Calculated properties

## CoNiCuSn (space group Pmmm)
DFT (LDA) results
volume per atom: 12.4 Å3/atom

## ordered Ca2LaAl0.5In0.5O (space group I4/mmm)
DFT-PBEsol results
volume per atom: 23.2 Å3/atom

## ordered ZnSe0.5S0.5 (space group P-4m2), superlattice period 4 + 4
DFT-PBEsol results
volume per atom: 20.7 Å3/atom

## Zr3FeO (space group Pm-3m)
DFT-PBEsol results
remark: not the ground state
volume per atom: 16.5 Å3/atom

## Ti3MoAl2C2 (space group P3m1)
PET-OMat-S (machine-learned potential) results
volume per atom: 13.7 Å3/atom

## ordered In0.6Ga0.2Al0.2P (space group Cm)
DFT-PBEsol results
volume per atom: 23.2 Å3/atom

## Ti2Se3 (space group R-3c), -0.5% biaxial strain parallel to (0001)
OFR2 results
volume per atom: 20.0 Å3/atom

## Rb4TlF5 (space group I4)
PET-MAD-S 1.6 (machine-learned potential) results
volume per atom: 22.1 Å3/atom

## CsIrS2 (space group R3m)
PET-OMAD-S (machine-learned potential) results
volume per atom: 21.8 Å3/atom

## ScGaAlN3 (space group P3m1), -0.75% biaxial strain in the (0001) plane
DFT-PBEsol results
volume per atom: 9.5 Å3/atom

## Zr2CuZn (space group P4/mmm)
TPSS results
volume per atom: 17.5 Å3/atom

## K2HfCl2I4 (space group C2/m), -2.4% uniaxial deformation along [001]
DFT-r2SCAN results
volume per atom: 37.3 Å3/atom

## Cr2Ta2C3 (space group C2/m)
SevenNet-l3i5 (machine-learned potential) results
volume per atom: 10.9 Å3/atom

## K3VO8 (space group I-42m)
DFT-r2SCAN results
volume per atom: 14.2 Å3/atom

## Be2Cd2HgTe5 (space group R3m)
DFT-r2SCAN results
volume per atom: 30.1 Å3/atom

## L12 MnNi3 (space group Pm-3m), +1% uniaxial deformation along [110]
DFT-HSE06 results
volume per atom: 11.6 Å3/atom
experimental value: unstrained MnNi3 (Pm-3m): volume = 11.60 Å³/atom (diffraction)

## HfNbN (space group Cmmm)
HISS results
volume per atom: 14.3 Å3/atom

## AlBAs2 (space group P-4m2)
PET-MAD-S 1.6 (machine-learned potential) results
volume per atom: 18.0 Å3/atom

## LaCo2Si2 (space group Fmmm)
DFT-PBEsol results
remark: doubtful: it relaxed to a cell whose proportions differ from the given one's by over 8%
volume per atom: 15.6 Å3/atom
experimental value: LaCo2Si2 (I4/mmm): volume = 16.27 Å³/atom (diffraction)

## Sc4PdNi2Cu (space group R-3m), +0.5% biaxial strain parallel to (10-10)
GAM results
volume per atom: 17.6 Å3/atom

## Y3Zn2Al (space group P4/mmm)
DFT-PBEsol results
volume per atom: 22.1 Å3/atom

## ordered In0.25Ga0.75As (space group Pmm2), +0.5% biaxial strain parallel to (010)
r2SCAN+D4 results
volume per atom: 24.0 Å3/atom

## InGa5PBi5 (space group Pmm2)
PET-OMat-S (machine-learned potential) results
volume per atom: 32.4 Å3/atom

## Ga2BiAs (space group P-4m2)
AM05 results
volume per atom: 27.2 Å3/atom

## LiHfNO (space group Pmmn)
MACE-MPA-0+D3(BJ) (machine-learned potential) results
volume per atom: 10.5 Å3/atom

## Al6WO12 (space group R-3), at 4 GPa
MACE-MPA-0 (machine-learned potential) results
volume per atom: 9.2 Å3/atom

## In8SnPb (space group C2/m)
DFT-HSE06 results
volume per atom: 27.3 Å3/atom

## HfTa2V3N6 (space group P-6m2)
HISS results
volume per atom: 9.5 Å3/atom

## ordered V2Ir3Al0.5In0.5 (space group I4/mmm)
DFT-HSE06 results
volume per atom: 14.0 Å3/atom

## Mg3SeO2 (space group Cmc2_1)
PET-OMAD-S+D3(BJ) (machine-learned potential) results
volume per atom: 14.8 Å3/atom

## CaMg5P4 (space group P-3m1)
r2SCAN+SOC results
volume per atom: 20.5 Å3/atom

## Fr5CuO2Po (space group P4/mmm), +0.5% uniaxial deformation along [110]
DFT-r2SCAN results
volume per atom: 41.0 Å3/atom